Computed values

Formula  Symmetry  System  Theory  Remark  Result  experimental value
Cu<sub>5</sub>MoNbTi  P4/mmm  -  SOGGA  -  density of states within about 0.2 eV of the Fermi level 0.843 states/eV per atom  -
AlIn<sub>4</sub>PAs<sub>4</sub>  Imm2  -  r2SCAN+D4  doubtful  static permittivity 13.5  -
VRuRhPt  Pmmm  -  LDA (VWN)  -  calculated band gap 0.00 eV  -
β1-AlCu<sub>3</sub>  Fm-3m  +2% axial strain along [001] at fixed cross-section  HSE  -  density of states within about 0.2 eV of the Fermi level 0.224 states/eV per atom; mean Fermi velocity 14.32 10⁵ m/s; energy relative to the unstrained cell 1.791 meV/atom; uniaxial stress, positive in tension 2.628 GPa  -
F6 In2 Th1  P$\bar{6}$2m, No. 189  -  SevenNet-l3i5 (machine-learned potential)  -  highest zone-centre vibration of the computed cell 448.9 cm⁻¹  -
AlZn<sub>2</sub>AgSeS<sub>3</sub>  Cm  -  GW (G0W0@r2SCAN)  -  calculated band gap 3.03 eV  -
In<sub>2</sub>Ir<sub>3</sub>Zr<sub>2</sub>  R-3m  -  GGA-PBEsol  -  density of states within about 0.2 eV of the Fermi level 0.322 states/eV per atom; shear modulus (Hill average) 53.40 GPa; Young's modulus (Hill average) 144.6 GPa; elastic constant C11 254.6 GPa; elastic constant C12 130.4 GPa; elastic constant C13 120.8 GPa  -
SnLi<sub>2</sub>GeSe<sub>3</sub>S  Cm  -  r²SCAN  without LO-TO splitting  top optical phonon 357 cm⁻¹  -
Pt<sub>2</sub>Co  C2/m  -  MACE-MPA-0 (machine-learned potential)  -  highest zone-centre vibration of the computed cell 203.1 cm⁻¹  -
GaInHf<sub>4</sub>C<sub>2</sub>  P-6m2  -  r2SCAN-L  -  density of states within about 0.2 eV of the Fermi level 0.272 states/eV per atom  -
AlCuRu  P-3m1  -  HSE  -  calculated band gap 0.00 eV  -
SnPdHf  Cmcm  -  r²SCAN  -  volume 18.9 Å³ per atom  SnPdHf (F-43m): volume = 20.83 Å³/atom (diffraction)
In<sub>2</sub>K  Imma  -  r²SCAN  -  lowest optical phonon at the zone centre (negative if imaginary) 57.11 cm⁻¹  -
h-GaTe  -  -  rVV10  -  lowest optical phonon at the zone centre (negative if imaginary) 17.03 cm⁻¹  -
KGeSb  P3m1  -  BEEF-vdW  without LO-TO splitting  top optical phonon 207 cm⁻¹  -
WZrO<sub>4</sub>  Pc  -  GGA-PBEsol  -  density of states within about 0.4 eV of the Fermi level 0.356 states/eV per atom  -
PtRb<sub>2</sub>Se<sub>2</sub>  Immm  -  SevenNet-l3i5 (machine-learned potential)  -  volume 30.6 Å³ per atom  -
NiPbO3  R-3  -  HISS  doubtful: it relaxed to a cell whose proportions differ from the given one's by over 8%  elastic constant C44 2.41 GPa; highest zone-centre vibration of the computed cell 755.4 cm⁻¹; Poisson's ratio (Hill average) 0.218  -
TeAsCl  P6<sub>3</sub>mc  under uniaxial strain of -2.4% in the [1-100] direction  HSE06+D3  without LO-TO splitting  top optical phonon 273 cm⁻¹  -
SnRbSb  R3m  -  HSE  -  calculated band gap 0.73 eV  -
AlBAsSb  R3m  -  r²SCAN  -  energy of formation 0.29 eV per atom  -
CuTiSi<sub>2</sub>  P4/nmm  -  DFT-LDA  -  calculated band gap 0.00 eV  -
gamma′-AlNi<sub>3</sub>  -  biaxially strained by +1.2% in the (110) plane  SevenNet-l3i5 (machine-learned potential)  without LO-TO splitting  top optical phonon 318 cm⁻¹  -
Be2CuGaS4  I-42m  -  PBEsol+D3  -  calculated smallest direct gap 2.323 eV  -